First-principles data

r2SCAN meta-GGA gives orthorhombic Al4 Hf1 O10 Ti1 (Amm2) ((001)-plane biaxial strain: -2.4%) a length of lattice vector a of 9.674 Å, a unit-cell edge length b of 3.523 Å, a lattice parameter c of 9.607 Å, a density of 5.014 g/cc, an average nearest-neighbor distance of 1.850 Å and a shortest center-to-vertex distance in the O coordination polyhedron of 1.802 Å.
DFT (PBE) predicts that ScTaIn2As2 (F222) has a density of states N(E) averaged over approximately EF ± 0.2 eV of 0.472 states/eV per atom.
PET-OMat-S (machine-learned potential) predicts that Pd3CoB4 (Pm) has an average volume per atom of 10.0 Å³ per atom.
DFT (PBE) predicts that Sc2InAlN4 (P3m1) has a ΔEf of -1.08 eV per atom.
When SnSSe (alloy, P-3m1) is measured, the band gap is 1.59 eV (nanostructure, diffuse reflectance). PBEsol+D3(BJ) gives Janus SnSSe (P3m1) ((0001)-plane biaxial strain: -0.5%) (remark: doubtful: the k-points may have missed a band edge, or a crossing of bands) a calculated band gap of 0.57 eV.
DFT (PBE) predicts that GeSi2O6 (C2) (+1% uniaxial strain along [001]) has a lowest optical-branch frequency at the BZ center (negative for an imaginary mode) of 113.9 cm-1.
Experiment gives unstrained Si3N4 (P63/m) a volume of 10.39 Å³/atom (150 K, diffraction). GFN1-xTB (tight binding) predicts that gamma-Si3N4 (Fd-3m) ((001)-plane biaxial strain: -1.6%) has an average volume per atom of 8.8 Å³ per atom.
DFT (PBE) predicts that orthorhombic Ba2 O9 Sr1 Ti3 (Pmm2) (uniaxial [010] strain of +1%) (remark: without LO-TO splitting) has a highest optical phonon frequency at Γ of 690 cm-1.
rev-vdW-DF2 gives rhombohedral Hg1 Mg1 S2 (R3m) a ΔEf of -0.73 eV per atom.
DFT (PBE) predicts that hexagonal N2 Ta1 V1 (P-6) ((0001)-plane biaxial strain: -2%) has an average volume per atom of 10.3 Å³ per atom.
rev-vdW-DF2 predicts that trigonal Br6 Ge1 Pb1 (P312) has a C11 of 16.71 GPa, a C12 of 10.40 GPa, a C13 of 1.90 GPa, a C33 of 18.15 GPa and a C44 of 0.49 GPa.
PBE+U predicts that monoclinic Fe1 Ni1 O5 Rb6 (Cm) has a ΔEf of -1.34 eV per atom.
PET-OMAD-S (machine-learned potential) gives orthorhombic Cl3 K1 Na2 (Immm) (uniaxial [100] strain of +2%) an energy difference ΔE with respect to the unstrained lattice of 0.869 meV/atom and an axial stress under uniaxial loading (tensile positive) of 0.558 GPa.
When unstrained La2 O7 Ti2 (P21) is measured, the volume is 12.65 Å³/atom (diffraction). PET-OMat-S (machine-learned potential) predicts that orthorhombic La2 O7 Ti2 (Cmc21) ((001)-plane biaxial strain: -2.25%) has an average volume per atom of 12.9 Å³ per atom.
r2SCAN meta-GGA gives Pb2LaBiO6 (P4/mmm) a density of states N(E) averaged over approximately EF ± 0.2 eV of 0.238 states/eV per atom.
DFT (PBE) gives RbPb2PBr2 (P-6m2) (-1% biaxial strain in the (0001) plane) an energy difference ΔE with respect to the unstrained lattice of 1.072 meV/atom and a half-trace of the in-plane stress tensor (compression negative) of -0.490 GPa.
DFT (PBE) gives InVSe4 (P21/c) (spins ferromagnetic) a net magnetization of 0.26 Bohr magnetons per atom.
DFT-LDA gives an ultrathin sheet of S2 Ta1 (remark: without LO-TO splitting) a highest optical phonon frequency at Γ of 379 cm-1.
rev-vdW-DF2 predicts that trigonal Pt1 S6 Sn1 Ta1 (P3m1) has a density of states N(E) averaged over approximately EF ± 0.2 eV of 0.237 states/eV per atom, a Voigt–Reuss–Hill shear modulus of 29.60 GPa, a polycrystalline Young's modulus (Hill) of 73.29 GPa, a C11 of 159.2 GPa, a C12 of 44.51 GPa and a C13 of 19.83 GPa.
PBE+D3(BJ) predicts that hexagonal Bi1 Se1 (P63mc) (remark: doubtful) has an average electron speed at the Fermi level of 4.458 10⁵ m/s.
DFT (PBE) predicts that orthorhombic Co2 Fe2 Ni3 Pd1 (Pmm2) ((001)-plane biaxial strain: +1%) has a density of states N(E) averaged over approximately EF ± 0.2 eV of 0.723 states/eV per atom, a spin polarisation in the vicinity of the Fermi level of -58.95 % and a largest atomic spin magnetic moment of 2.947 μB.
DFT (PBE) predicts that CaF2-type CoSi2 (remark: without LO-TO splitting) has a highest optical phonon frequency at Γ of 332 cm-1.
TPSS predicts that rhombohedral O6 Pb1 Sc2 Zr1 (R32) has a hole effective mass mh* harmonically averaged over directions of 3.002 m₀.
Experiment gives Mg0.25Zn0.75O (alloy, wurtzite, P63mc) a band gap of 3.8 eV (film, 300 K, optical absorption). GW (G₀W₀@PBEsol) gives trigonal Mg1 O4 Zn3 (P3m1) (uniaxial [0001] strain of +1.5%) a calculated band gap of 2.48 eV.
DFT (PBE) gives trigonal Co1 Ni1 Ru1 Si6 (P3m1) a density of states N(E) averaged over approximately EF ± 0.2 eV of 0.382 states/eV per atom.
DFT (PBE) predicts that SnNiPF (P4/mmm) (at 12 GPa) has a net magnetization of 0.17 Bohr magnetons per atom.
DFT (PBEsol) gives tetragonal Ga1 H4 Rb1 (I-4m2) (remark: doubtful) a lattice parameter c of 4.403 Å and an average nearest-neighbor distance of 1.835 Å.
Experimentally, Mn1 S1 (α, Fm-3m) has an ordered moment of 5 μB (for Mn, 4.2 K). DFT (PBEsol) predicts that rhombohedral Mn1 S1 (R-3m) has a hole effective mass mh* harmonically averaged over directions of 0.221 m₀ and a largest atomic spin magnetic moment of 4.038 μB.
DFT (PBEsol) gives monoclinic Al1 Cu1 Mo2 S8 (P2) an average volume per atom of 16.8 Å³ per atom.
PET-MAD-S 1.6 (machine-learned potential) gives tetragonal Hg3 S2 Se1 (I-4m2) a Voigt–Reuss–Hill shear modulus of 12.49 GPa, a polycrystalline Young's modulus (Hill) of 34.64 GPa, a C11 of 73.42 GPa, a C12 of 32.89 GPa, a C13 of 46.86 GPa and a C33 of 59.22 GPa.
As measured, PbO (P4/nmm) has a band gap of 1.92 eV (α-PbO litharge, tetragonal). GW (G₀W₀@PBE) gives alpha-PbO a calculated band gap of 1.76 eV.
RPBE gives Mo2Pt2Cu (I4mm) a density of states N(E) averaged over approximately EF ± 0.2 eV of 0.612 states/eV per atom.